First-principles data

Crystal, Space group, Case, Method, Remark, Result, experiment
beta-TiCl3, P63/mcm, "neutral Cl interstitial, 24-atom cell", r²SCAN+rVV10, -, maximum local spin moment 0.522 μ_B, -
(1 0 0) CrCsCl3 surface, C2/m, 6.2-Å-thick slab, GGA-PBEsol, not the ground state, calculated energy gap 0.2 eV, -
ZnCdSb4, F222, -, DFT-LDA, doubtful, density of states within about 0.2 eV of the Fermi energy 0.053 states/eV per atom, -
CdCl2, R-3m, "2D form, 1-layer slab", PBE0@PBE, -, electron affinity χ 3.3 eV, -
LiMgPdSn-type CoFeMnSi, -, "neutral Co-on-Si antisite defect, 32-atom supercell, elemental reference states", PET-OMat-S (machine-learned potential), -, formation energy E_f 1.8 eV, -
Cu4SbAs, P4mm, "neutral Sb vacancy, 24-atom cell", GGA-PBE, -, density of states within about 0.4 eV of the Fermi energy 0.343 states/eV per atom, -
BiAg3, Pm-3m, "Pb-for-Bi substitution, 1 out of 8", PET-OMAD-S (machine-learned potential), -, substitution energy 0.1 eV, -
Ni2AgSn, Fm-3m, "(110) surface, 4.3 Å film", GGA-PBEsol, -, average nearest-neighbor distance 2.580 angstrom; slab thickness between the outermost nuclei 2.863 angstrom; minimum interatomic distance 2.578 angstrom, -
CuAgMg2As2, P-4m2, -, SevenNet-0 (machine-learned potential), -, lowest optical-branch frequency at the BZ center (negative for an imaginary mode) 49.16 cm-1, -
(0001) β-Si3N4 surface, -, 5.9-Å-thick slab, DFT-LDA, -, IP 6.4 eV, -
(0 1 0) NiPdSi2 surface, Pmc21, 11.7-Å-thick slab, GGA-PBEsol, -, E_surf 2.0 J/m2, -
Ge2Si7C, Cm, "neutral Ge-on-Si antisite (site 5 of 7), 30-atom cell, from the pure elements", PET-OMat-S (machine-learned potential), -, formation energy E_f 0.2 eV, -
(1 0 0) CuS2 surface, Pnnm, 7.1-Å-thick slab, SevenNet-0 (machine-learned potential), -, E_surf 0.3 J/m2, -
ZnLi2Ge, F-43m, -, DFT-LDA, -, V/N 13 A^3/atom, volume 14.28 Å³/atom (diffraction)
strontianite (SrCO3), Pnma, "(0 0 1) surface plane, 8.4-Å-thick slab", CHGNet 0.3.0 (machine-learned potential), -, E_surf 0.4 J/m2, -
Pb2Cd2SeS3, I4/mmm, -, DFT-LDA, -, mass density 7.462 g cm⁻³; average nearest-neighbor distance 2.806 angstrom; lattice parameter along the a axis 5.647 angstrom; lattice constant c 11.37 angstrom; average distance d_avg from S to the 6 nearest atoms 2.823 angstrom; average distance d_avg from Se to the 6 nearest atoms 2.852 angstrom, -